Calculated properties

1. In$_3$Al$_4$P$_7$ (R3m), keeping the In$_3$Al$_4$As$_7$ lattice: HSE12s+SOC calculated band gap 1.83 eV
2. Hf2IrSi2 (Immm): DFT-PBEsol Debye temperature from elastic constants 386.6 K
3. La$_2$AsTe (P4/mmm): N12 calculated band gap 0.00 eV
4. MgSc$_2$GeO$_6$ (R3): MGGAC (remark: doubtful) hole effective mass m$_h$* harmonically averaged over directions 2.398 mₑ
5. LaInSi$_2$ (P$\bar{3}$m1): SCAN+rVV10 atomic volume 23.4 Å³ per atom
6. CdMg$_2$Se$_3$ (Immm): PET-MAD-S 1.6 (machine-learned potential) E$_f$ -1.18 eV/atom
7. Y3Sc2InN6 (P3m1): PET-OMat-S (machine-learned potential) (remark: without LO-TO splitting) highest optical phonon frequency at Γ 577 1/cm
8. Hf$_3$VN$_4$ (Pmmm): MACE-MPA-0 (machine-learned potential) atomic volume 11.1 Å³ per atom
9. Al$_2$O$_3$ (R3m), (0001) in-plane biaxial strain of -1.5%: N12-SX calculated smallest direct gap 6.906 eV [lab value: unstrained Al2O3 (α (corundum), R-3c): band gap = 9.0 eV (approximate value)]
10. S (P3221), -0.75% uniaxial strain along [0001]: rVV10 (remark: doubtful: it relaxed to a cell whose proportions differ from the given one's by over 8%) calculated smallest direct gap 1.942 eV
11. alpha-AgAlO$_2$: B3PW91 calculated smallest direct gap 4.526 eV
12. NiSi (P4/nmm): DFT-r2SCAN D(E) averaged from about 0.2 eV below to about 0.2 eV above E$_F$ 0.268 states/eV per atom, Fermi-surface average of v$_F$ 5.992 10⁵ m/s
13. InGaAlN$_3$ (P6$_3$mc): DFT-PBEsol lowest zone-center optical phonon frequency (negative if imaginary) 54.65 1/cm
14. Ti$_2$ZnSn (P4/mmm): DFT-PBEsol Debye temperature from elastic constants 404.2 K
15. MgCd$_2$WN$_4$ (I$\bar{4}$2m): DFT-r2SCAN (remark: without LO-TO splitting) highest optical phonon frequency at Γ 887 1/cm
16. ordered Hf$_{0.6}$Zr$_{0.4}$S$_{1.2}$Se$_{0.8}$ (P3m1): HISS calculated band gap 1.20 eV
17. Zr$_2$CrN (R$\bar{3}$m): DFT-PBEsol D(E) averaged from about 0.2 eV below to about 0.2 eV above E$_F$ 0.798 states/eV per atom, Fermi-surface average of v$_F$ 2.905 10⁵ m/s, near-E$_F$ spin polarization -35.13 %, largest single-site spin moment (m$_{max}$) 1.792 Bohr magnetons
18. B5PAs2Sb2 (Imm2): HSE12s calculated smallest direct gap 0.958 eV, hole effective mass m$_h$* harmonically averaged over directions 0.227 mₑ, VRH shear modulus G 125.1 GPa, modulus of elasticity (Hill average) 286.9 GPa, Poisson's ratio ν$_H$ in the Hill approximation 0.147, calculated Vickers hardness (empirical relation) 18.89 GPa
19. InGa2TeSSe (Cm): rVV10 bulk modulus B$_0$ 25 GPa
20. ZrNi$_2$Hg$_3$ (P6/mmm): DFT-HSE06 lowest zone-center optical phonon frequency (negative if imaginary) -58.04 1/cm
21. Al$_4$N$_3$P (Cm): AM05 hole effective mass m$_h$* harmonically averaged over directions 0.389 mₑ
22. Ge2Sn2TeSSe2 (Cm): HSE03 calculated band gap 0.31 eV
23. MgAl$_2$O$_4$ spinel (Fd$\bar{3}$m): AM05 atomic volume 9.5 Å³ per atom [lab value: volume = 9.87 Å³/atom (diffraction)]
24. BaRhZn$_2$ (R3m): SOGGA11 D(E) averaged from about 0.2 eV below to about 0.2 eV above E$_F$ 0.514 states/eV per atom, Fermi-surface average of v$_F$ 4.434 10⁵ m/s
25. ordered In$_{0.75}$Al$_{0.25}$P$_{0.25}$As$_{0.75}$ (R3m): r2SCAN0 calculated band gap 2.04 eV
26. Cs$_2$BaMnBr$_6$ (P$\bar{3}$m1): DFT-r2SCAN largest single-site spin moment (m$_{max}$) 4.625 Bohr magnetons
27. InGaSTe (P3m1): DFT (LDA) atomic volume 26.9 Å³ per atom
28. AlB3NAs3 (Pm): GFN1-xTB (tight binding) lowest zone-center optical phonon frequency (negative if imaginary) 64.87 1/cm
29. CsKLiSb (R3m): SCAN+rVV10 (remark: doubtful) hole effective mass m$_h$* harmonically averaged over directions 0.840 mₑ
30. InNbO4 (Pnc2): r2SCAN+D3(BJ)-ATM E$_f$ -2.51 eV/atom
31. Pt (Fm-3m), +1% biaxial strain in the (110) plane: PET-OMAD-S (machine-learned potential) strain energy 2.365 meV atom⁻¹, avg. in-plane stress (+ = tension) 2.653 GPa
32. Ag$_2$CdSnTe$_4$ (I$\bar{4}$2m): DFT (LDA) (remark: doubtful: it includes the strain energy of another functional's geometry) E$_f$ -0.11 eV/atom